DFT results

## RuSe₂ (space group Pa3̄), pressure: 6 GPa
PBEsol+SOC results
calculated bandgap: 0.3 eV
expt.: RuSe2 (Pa-3) at ambient pressure: band gap = 0.76 eV (single crystal, optical absorption)

## SnMgO₂ (space group P4mm)
HSE06@PBE results
calculated bandgap: 2.3 eV